- rock-salt ScS (space group Fm-3m), +3.6% uniaxial strain along [110]: r²SCAN-L atomic volume 18 A^3/atom; vs expt.: unstrained ScS (Fm-3m): volume = 17.23 Å³/atom (diffraction)
- Rh2FeGa (space group P4/mmm): MACE-MPA-0 (machine-learned potential) atomic volume 14 A^3/atom
- BaPtAl2 (space group R-3m): DFT-r2SCAN atomic volume 25 A^3/atom
- CaGeO2S (space group P4mm): DFT-r2SCAN atomic volume 15 A^3/atom
- Pd2B (space group Pnnm), -1% uniaxial strain along [001]: DFT-HSE06 atomic volume 13 A^3/atom; vs expt.: unstrained Pd2B (Pnnm): volume = 12.47 Å³/atom (diffraction)
- Hf4BN3 (space group Pm-3m): DFT (LDA) atomic volume 12 A^3/atom
- Ge3S2Se (space group C2/c): DFT-r2SCAN atomic volume 21 A^3/atom
- CaSnO3 (space group Cmcm), +1% uniaxial strain along [100]: rigid-ion Morse (force field) atomic volume 12 A^3/atom; vs expt.: unstrained CaSnO3 (Pm-3m): volume = 10.97 Å³/atom (diffraction)
- La2Fe2O3S2 (space group I4/mmm): DFT-PBEsol atomic volume 15 A^3/atom
- InAl5As6 (space group C222): DFT-PBEsol atomic volume 24 A^3/atom
- B2 PdCu: DFT-r2SCAN atomic volume 13 A^3/atom; vs expt.: volume = 13.34 Å³/atom (diffraction)
- MgCu2SiS4 (space group Pmn2_1), -2.4% biaxial strain in the (010) plane: SCAN+rVV10 atomic volume 18 A^3/atom; vs expt.: unstrained MgCu2SiS4 (Pmn21): volume = 18.83 Å³/atom (293 K, diffraction)
- 4H-SnSe2: r²SCAN+rVV10+SOC atomic volume 26 A^3/atom; vs expt.: SnSe2 (P-3m1): volume = 25.74 Å³/atom (diffraction)
- HfV2O4 (space group I4_1/amd): HSE03 atomic volume 10 A^3/atom
- Hf2PbAs3 (space group P-4m2): vdW-DF3-opt1 atomic volume 21 A^3/atom
- YZnGa (space group P6_3mc), at 4 GPa: DFT-PBEsol atomic volume 19 A^3/atom
- Ti2HfNbRu4 (space group P4/mmm): optPBE-vdW atomic volume 16 A^3/atom
- Ta2Cr3Mn (space group R-3m): DFT-PBEsol atomic volume 13 A^3/atom
- Cu2HgSiSe4 (space group I-42m): PBEsol+D3(BJ) atomic volume 21 A^3/atom
- PtPbSbO6 (space group P312): r²SCAN+rVV10 atomic volume 13 A^3/atom
- CaLa2ZrO6 (space group R3): DFT-HSE06 atomic volume 15 A^3/atom
- AgY2Sc (space group P4/mmm): DFT-HSE06 atomic volume 27 A^3/atom
- ordered Ga0.5Al0.5Sb (space group P3m1), -1% uniaxial strain along [0001]: DFT-PBEsol atomic volume 29 A^3/atom
- HfSc2Ru3 (space group P4/mmm): DFT-PBEsol atomic volume 16 A^3/atom
- Ni3Au2Bi (space group P-6m2): DFT-HSE06 atomic volume 17 A^3/atom
- BaAg2S2 (space group P-3m1): DFT-HSE06 atomic volume 24 A^3/atom; vs expt.: volume = 23.97 Å³/atom (diffraction)
- Hf2InC (space group R3m): r²SCAN-L atomic volume 18 A^3/atom
- MgIn2SnAs4 (space group I-42m): PBE0+SOC atomic volume 28 A^3/atom
- ordered NdNiGe0.5Si0.5 (space group P-6m2): DFT-r2SCAN atomic volume 20 A^3/atom
- MoRu3Al2 (space group P4/mmm): DFT-HSE06 atomic volume 14 A^3/atom
- PtAu (space group R-3m): DFT-r2SCAN atomic volume 16 A^3/atom
- ordered Hf0.5Zr0.5Se1.5Te0.5 (space group P3m1): rev-vdW-DF2 atomic volume 27 A^3/atom